First-principles data

Calculations on Au1 Ba2 Cl8 In1 (P4mm) (at 0.5 GPa) with PBE+D3(BJ) (remark: doubtful) yield a density of states within about 0.4 eV of the Fermi level of 0.124 states/eV per atom.
Calculations on cryolite-type sodium hexafluoroscandate with GGA-PBEsol yield a volume of 13 Å³/atom. When Na3ScF6 (P21/c) is measured, the volume is 13.20 Å³/atom (diffraction).
With revPBE, we obtain for Ag1 C2 Fe1 O6 (R-3) (under uniaxial strain of -3% in the [0001] direction, other dimensions fixed) (remark: not the ground state) a net moment of 0.5 μB/atom.
Calculations on copper aluminum ditelluride (CuAlTe2) (R-3m) with rSCAN yield a theoretical band gap of 0.0 eV. Measurements on CuAlTe2 (I-42d) find a band gap of 2.06 eV.
With GGA-PBEsol, we obtain for Ag1 Cu1 O1 (Cmme) (uniaxial [001] strain of +1%) (remark: doubtful) a lattice constant b of 7.518 Å and a lattice constant c of 3.957 Å.
With RPBE, we obtain for Ag5Ti2F13 (C2/m) (remark: doubtful) a mean electron mass of 3.01 m_e.
Calculations on Eu2 Ga5 Ru3 (Ibam) with PBE+U yield a largest spin moment on one atom of 6.690 μB.
With GGA-PBE, we obtain for PdCuNiSn (Pmm2) a density of states within about 0.2 eV of the Fermi level of 0.495 states/eV per atom.
With GGA-PBEsol, we obtain for ordered ZnS0.5Te0.25Se0.25 (P-4m2) a mean electron mass of 0.12 m_e.
With PET-OMat-S (machine-learned potential), we obtain for CoSn2 (I4/mcm) a volume of 19 Å³/atom. In the lab, it shows a volume of 18.42 Å³/atom (diffraction).
Calculations on S4 Sn1 Sr2 (Ama2) (+2.4% (010) biaxial strain, out-of-plane dimension fixed) with GGA-PBEsol yield a mean electron mass of 0.37 m_e.
With r²SCAN, we obtain for a sheet of SnPt2S2Te3Se (+1.2% uniaxial strain along a shortest lattice vector) (remark: doubtful) an ionization energy of 5.6 eV.
Calculations on Mo1 Ni1 W1 (P3m1) with GGA-PBEsol yield a density of states within about 0.2 eV of the Fermi level of 1.069 states/eV per atom, a mean Fermi velocity of 3.471 10⁵ m/s, a Drude plasma energy (mean over directions) of 5.912 eV, a Drude plasma energy (in the basal plane) of 6.859 eV, a Drude plasma energy (along c) of 3.280 eV and a resistivity times mean free path, ρλ (mean over directions) of 7.652 10⁻¹⁶ Ω m².
With AM05, we obtain for ordered GaTe0.25Se0.25S0.5 (Ama2) (remark: doubtful: it includes the strain energy of another functional's geometry) an energy of formation of -0.3 eV/atom.
Calculations on WMo (Ama2) (-1.2% uniaxial strain along [010]) with TPSS (remark: doubtful) yield a density of states within about 0.2 eV of the Fermi level of 0.428 states/eV per atom.
Calculations on NiAs-type ScTe (P63/mmc) with GGA-PBEsol yield a volume of 25 Å³/atom.